First-principles data

Zn2Au2YMg (P-3m1, #164)
functional: DFT-PBEsol
lowest ω_opt(Γ) (< 0 if imaginary): 64.54 1/cm
phonon-limited basal-plane resistivity at 300 K: 18.92 μΩ·cm
electron-phonon coupling strength λ: 0.593
electron mean free path at 300 K: 5.560 nm

NiCo2W (P4/mmm, #123)
functional: DFT-PBEsol
lowest ω_opt(Γ) (< 0 if imaginary): 137.2 1/cm

In3AlMg2O8 (R-3m, #166)
functional: DFT-PBEsol
elastic modulus C13: 92.18 GPa
elastic modulus C33: 264.8 GPa
elastic modulus C44: 62.62 GPa
VRH Poisson's ratio: 0.306
aggregate compressional wave velocity VP: 6.613 km/s
transverse elastic wave velocity in the polycrystal: 3.499 km/s

hexagonal GeSb4Te7, +2.4% uniaxial strain along [1-100], other dimensions held
functional: rVV10
lowest ω_opt(Γ) (< 0 if imaginary): -46.31 1/cm

AlPdMg5 (P4/mmm, #123)
functional: hybrid DFT (HSE06)
K0: 53 GPa

IrRbTe2 (P63/mmc, #194), on the lattice of CsIrTe2
functional: SCAN
calculated E_gap: 1.00 eV

Ti2SnPtSe8 (P2/m)
functional: DFT (r2SCAN)
DOS within ~0.4 eV of EF: 0.265 states/eV per atom

FeSi (Pm-3m, #221), +1% biaxial strain in the (111) plane
functional: MS0
DOS within ~0.2 eV of EF: 0.081 states/eV per atom
total energy per atom referenced to zero strain: 2.147 meV/atom
average in-plane stress (tensile positive): 3.490 GPa

HfSiO4 (I41/amd), -3% biaxial strain in the (001) plane
functional: DFT (r2SCAN)
volume: 10.4 Å³ per atom
lab value: unstrained HfSiO4 (I41/amd): volume = 10.73 Å³/atom (diffraction)

Cu2MgSiSe2Te2 (Fmm2)
functional: DFT-PBEsol
effective mass of electrons: 0.11 m₀

Bi2PbCd (I-42d, #122)
functional: hybrid DFT (HSE06)
calculated E_gap: 0.00 eV

Au2MgSiSe4 (I-42m, #121)
functional: SCAN
volume: 24.2 Å³ per atom